{"compound": "barium bismuthate", "space_group": "R3", "system": "P-for-Bi substitution (site 2 of 2), substituted fraction x = 1/8", "method": "DFT-PBEsol", "substitution energy E_sub [eV]": -3.13}
{"compound": "USeTe", "space_group": "Pnma", "method": "DFT-r2SCAN", "magnetic moment per atom [μB/atom]": 0.68, "expt.": "saturation moment per atom 0.54 μB (magnetisation)"}
{"compound": "CeRuSiH", "space_group": "P4/nmm", "method": "PET-OMat-S (machine-learned potential)", "cell volume per atom [Å^3/atom]": 15.6}
{"compound": "MnCu2Ga", "space_group": "P4/mmm", "system": "neutral Mn-on-Cu antisite, 32-atom cell", "method": "optPBE-vdW", "density of states N(E) averaged over approximately E_F ± 0.4 eV [states/eV per atom]": 0.526, "spin polarization near the Fermi level [%]": -4.37, "net μ_spin per cell [μB]": 3.588, "highest spin moment of any atom [μB]": 3.097}
{"compound": "vanadium platinum sulfide VPt₂S₆", "space_group": "P3̄m1", "system": "Fe-for-vanadium substitution, substituted fraction x = 1/4", "method": "PBEsol+DMFT", "maximum dynamically screened moment of a d shell in the paramagnetic state [μB]": 1.973, "largest equal-time local magnetic moment of any d shell [μB]": 2.381}
{"compound": "chromium nitride Cr₃N₂", "system": "(0001)-oriented film, ≈7 Å thick, N → O substitution at the outermost N sites", "method": "DFT-r2SCAN", "density of states N(E) averaged over approximately E_F ± 0.2 eV [states/eV per atom]": 1.013}
{"compound": "Ba-Pd-In compound BaPdIn", "space_group": "P6̄2m", "method": "HISS", "density of states N(E) averaged over approximately E_F ± 0.2 eV [states/eV per atom]": 0.517}
{"compound": "Ta-Co-Al compound TaCo₄Al₅", "space_group": "P4/mmm", "system": "(110) face, t_film = 8.0 Å", "method": "DFT-r2SCAN", "mean distance to the closest neighbouring atom [Å]": 2.437, "distance between the top and bottom atomic planes of the slab [Å]": 6.183, "min. internuclear distance [Å]": 2.368}
{"compound": "CaTi2WO8", "space_group": "C2/m", "system": "(110) surface, 14.1 Å film", "method": "DFT-HSE06", "ionisation energy [eV]": 8.83}
{"compound": "Y-Zn-Ga compound Y₄Zn₃Ga", "space_group": "R3̄m", "method": "DFT-PBEsol", "bulk modulus [GPa]": 69}
{"compound": "lithium zinc chloride LiZnCl₃", "space_group": "Cmc2₁", "system": "2D sheet, 3-layer", "method": "r2SCAN+D3(BJ)", "hole effective mass (harmonic mean over directions) [m_0]": 4.617}
{"compound": "Al₇PAs₆", "space_group": "R3m", "system": "neutral As monovacancy (site 6 of 6), 42-site supercell", "method": "DFT (LDA)", "remark": "doubtful: the moment doesn't fit the electron count, so bands are partly filled on this k-mesh", "net μ_spin per cell [μB]": 0.750, "highest spin moment of any atom [μB]": 0.247}
{"compound": "Mn-Ru-Co-Ga compound MnRuCoGa", "space_group": "F4̄3m", "method": "DFT-HSE06", "density of states N(E) averaged over approximately E_F ± 0.2 eV [states/eV per atom]": 0.415, "spin polarization near the Fermi level [%]": -71.98, "highest spin moment of any atom [μB]": 3.776}
{"compound": "InGaBAs₃", "space_group": "Imm2", "system": "C-for-As substitution (next to 2 B), substituted fraction x = 1/15", "method": "DFT-r2SCAN", "a [Å]": 3.769, "b lattice parameter [Å]": 3.897, "unit-cell edge length c [Å]": 16.83, "⟨d_NN⟩ (dopant site, 2-fold coordination) [Å]": 1.581, "relative change in volume per atom [%]": -2.792}
{"compound": "MgCu2O3", "space_group": "Pmmn", "system": "Na substituting for Cu, 12.5% Na", "method": "BEEF-vdW", "density of states N(E) averaged over approximately E_F ± 0.4 eV [states/eV per atom]": 0.362}
{"compound": "Sr-Rh-Ga compound Sr₆RhGa₂", "space_group": "P6̄2m", "system": "(101̄0) face, t_film = 7.6 Å", "method": "DFT-HSE06", "density of states N(E) averaged over approximately E_F ± 0.2 eV [states/eV per atom]": 0.747}
{"compound": "Mg-La-Ru compound MgLa₄Ru", "space_group": "F4̄3m", "system": "Fe-for-Ru substitution, substituted fraction x = 1/4", "method": "r2SCAN+rVV10", "remark": "doubtful: it includes the strain energy of another functional's geometry", "substitution energy E_sub [eV]": 1.85}
{"compound": "monoclinic hafnium molybdate", "space_group": "C2/c", "system": "vanadium-for-Mo substitution, substituted fraction x = 1/8", "method": "AM05", "net μ_spin per cell [μB]": 1, "highest spin moment of any atom [μB]": 0.665}
{"compound": "ScZrN2", "space_group": "P4/mmm", "system": "(110) surface, 9.0 Å film", "method": "DFT-PBEsol", "E_surf [J/m2]": 1.51}
{"compound": "TaNbP2", "space_group": "C2", "system": "Ti substituting for Ta (site 2 of 2), 11.1% Ti", "method": "DFT-r2SCAN", "a [Å]": 4.709, "b lattice parameter [Å]": 11.43, "unit-cell edge length c [Å]": 7.443, "⟨d_NN⟩ (dopant site, 6-fold coordination) [Å]": 2.519, "relative change in volume per atom [%]": -0.086}
{"compound": "orthorhombic germanium monosulfide", "space_group": "Pnma", "method": "DFT-HSE06", "theoretical largest E_g near the Fermi energy [eV]": 1.944, "theoretical ε(lowest unoccupied) − ε(highest occupied) [eV]": 1.944, "expt.": "band gap 1.69 eV (orthorhombic layered, 80 K, optical absorption)"}
{"compound": "La-Cu-Zn compound La₃Cu₄Zn₇", "space_group": "C2/m", "system": "neutral Cu monovacancy (9-fold site), 28-site supercell", "method": "r2SCAN+SOC", "density of states N(E) averaged over approximately E_F ± 0.4 eV [states/eV per atom]": 0.558}
{"compound": "Sc6WSb2", "space_group": "P-62m", "method": "mBEEF", "theoretical energy band gap [eV]": 0.00}
{"compound": "Mg2La3Ag", "space_group": "P4/mmm", "system": "Zn substituting for Ag, 1 in 4", "method": "r2SCAN+SOC", "substitution energy E_sub [eV]": -0.03}